Calculated properties

compound	space group	case	functional	remark	result	measured
InGa5N6	Cm	+1% [100] uniaxial strain	PBEsol	-	calculated energy gap 1.2 eV	-
WMo3S7Se	P3m1	(0001) plane strained biaxially by -1%	r2SCAN+rVV10	-	hole effective mass mh* harmonically averaged over directions 1.140 m_0; strain energy Es 3.333 meV per atom; average in-plane normal stress (+ tensile, − compressive) -2.953 GPa	-
osbornite (TiN)	-	-	RPBE	-	DOS within ~0.2 eV of EF 0.425 states/eV per atom; mean magnitude of the group velocity on the Fermi surface 7.026 10⁵ m/s	-
CuNi	P-6m2	-	PBE	-	lattice parameter a 2.511 angstrom; unit-cell edge length c 4.174 angstrom; mass density 8.908 g/cc; mean nearest-neighbour distance 2.511 angstrom; distance from nickel to the closest atom in its first coordination shell 2.511 angstrom; longest center-to-vertex distance in the Ni coordination polyhedron 2.541 angstrom	-
cubic double perovskite Cs2AgInBr6	-	-	PBEsol	-	mean atomic volume 33 Å^3/atom	-
Zr2TlC	P63/mmc	(11-20) plane strained biaxially by +3%	PBEsol	-	mean atomic volume 19 Å^3/atom	-
ScNi3	Pm-3m	-	PET-OMat-S (machine-learned potential)	-	G_Hill 66.86 GPa; E_Hill 174.0 GPa; elastic stiffness constant C11 202.8 GPa; elastic stiffness constant C12 117.4 GPa; elastic stiffness constant C44 90.31 GPa; Poisson's ratio (Hill) 0.301	-
Ta2VN3	P-6	(0001) plane strained biaxially by -1.5%	PET-OMat-S (machine-learned potential)	-	strain energy Es 9.058 meV per atom; average in-plane normal stress (+ tensile, − compressive) -9.273 GPa	-
MnFeAlAs	P21	-	PET-OMat-S (machine-learned potential)	-	lowest zone-center optical phonon frequency (negative if imaginary) 113.3 1/cm	-
Co3PdSi4	R3	-	WC	-	mean atomic volume 11 Å^3/atom	-
YAlN2	P4/mmm	-	PBE	-	mean atomic volume 12 Å^3/atom	-
K4ZnAsP	R3m	-	r2SCAN	doubtful	hole effective mass mh* harmonically averaged over directions 2.435 m_0	-
NaInTe2	I4/mcm	-	r2SCAN	-	lattice parameter a 8.381 angstrom; unit-cell edge length c 7.250 angstrom; mass density 5.126 g/cc; mean nearest-neighbour distance 3.011 angstrom; distance from sodium to the closest atom in its first coordination shell 3.563 angstrom; longest center-to-vertex distance in the Na coordination polyhedron 3.625 angstrom	a = 8.33, c = 7.27 Å (diffraction)
cubic perovskite CsHgF3	Pm-3m	-	RPBE	-	calculated energy gap 1.0 eV	-
ordered Cd0.5Zn0.5F2	-	two-dimensional structure, uniaxial strain of +1.2% parallel to the shortest primitive vector	HSE06@PBE	-	calculated energy gap 6.3 eV	-
Co	Fd-3m	-	PBEsol	doubtful	Poisson's ratio (Hill) 0.315; vL (polycrystal) 6.193 km/s	Co (P63/mmc): Poisson's ratio 0.32 (single crystal, Voigt-Reuss average of measured single-crystal constants), longitudinal speed of sound 5.88 km/s (293 K)
ordered Hf0.5Ti0.5O2	P21212	(001) plane strained biaxially by -3%	PET-OMat-S (machine-learned potential)	-	strain energy Es 21.13 meV per atom; average in-plane normal stress (+ tensile, − compressive) -9.821 GPa	-
NbSiC2	P3m1	-1.5% uniaxial strain along [1-100]	PBE	-	DOS within ~0.4 eV of EF 0.410 states/eV per atom	-
delafossite CuAlO2	R-3m	-	MACE-MPA-0 (machine-learned potential)	-	E_f -2.2 eV/atom	-
TaWCN	R3m	-	PET-MAD-S 1.6 (machine-learned potential)	-	mean atomic volume 11 Å^3/atom	-
Sc2HfO5	Cmc21	-	PBEsol	-	effective mass of electrons 1.69 m_0	-
NiO	R-3m	+1.5% biaxial strain in the (0001) plane	PBE	doubtful	lattice strain Δd/d0 of the (0001) planes -1.890 %	-
Ag4MgGe	P-6m2	-	PBE	-	DOS within ~0.2 eV of EF 0.285 states/eV per atom	-
CdF2	-	sheet, +3.2% uniaxial strain along a shortest lattice vector	HSEsol	-	calculated lowest direct band-gap energy E_dir 5.774 eV	-